Computed values

## BaCaTiNbO6 (P4mm, no. 99), P = 15 GPa
PBE results
cell volume per atom: 12.1 Å³/atom

## Zn5Pb (R32, no. 155)
PET-OMAD-S (machine-learned potential) results
cell volume per atom: 18.2 Å³/atom

## CsAu2Br3 (Cmcm, no. 63)
PBE results
cell volume per atom: 36.4 Å³/atom

## face-centered cubic W
PET-OMAD-S (machine-learned potential) results
remark: doubtful: the cell is unstable against strain in DFT
single-crystal elastic constant C11: 146.0 GPa
single-crystal elastic constant C12: 375.0 GPa
single-crystal elastic constant C44: -41.06 GPa

## GaAl2P2Sb (P3m1)
PBEsol results
D_calc: 3.683 g/cm^3
mean nearest-neighbour distance: 2.410 angstrom
a-axis lattice constant: 4.016 angstrom
c-axis length: 9.923 angstrom
mean Sb-site bond distance (CN = 4): 2.590 angstrom

## CrOCl, sheet
revPBE results
maximum spin magnetic moment on a single atom: 2.614 Bohr magnetons

## CdI2-type PtSe2
r2SCAN+rVV10 results
remark: doubtful: it relaxed to a cell whose proportions differ from the given one's by over 8%
cell volume per atom: 21.2 Å³/atom
lab value: volume 20.18 Å³/atom (diffraction)

## Ge
PBE results
remark: doubtful
D_calc: 5.053 g/cm^3
lab value: density 5.32 g/cm³ (α)

## Sb2Te3, nanosheet
PBEsol results
average two-dimensional elastic modulus E2D: 58.82 N/m

## CrVS4 (P-6m2, no. 187), (0001)-plane biaxial strain: -1.5%
rev-vdW-DF2 results
N(E) within ~0.2 eV of EF: 0.449 states/eV per atom
spin polarisation near the Fermi level: -8.34 %
maximum spin magnetic moment on a single atom: 0.290 Bohr magnetons

## Er2Fe3Sn5 (Ibam, no. 72)
PBE results
E_f: -0.18 eV/atom

## Hf2ZrSiO8 (I-4m2, no. 119)
mBJ results
calculated direct gap Eg,dir: 5.661 eV

## K6ZnS4 (P63mc, no. 186), +1.5% strain applied along the [11-20] axis
PBE results
remark: doubtful
directionally averaged hole effective mass (harmonic mean): 1.342 mₑ

## FeCo2Pt (Cm, no. 8), -1.5% strain applied along the [001] axis
SevenNet-l3i5 (machine-learned potential) results
cell volume per atom: 12.3 Å³/atom

## L12 FeNi3
PET-OMat-S (machine-learned potential) results
E_f: -0.09 eV/atom

## In3AlGa2P3As3 (P31m, no. 157), +1% (0001) biaxial strain, out-of-plane dimension fixed
HSEsol results
calculated direct gap Eg,dir: 0.528 eV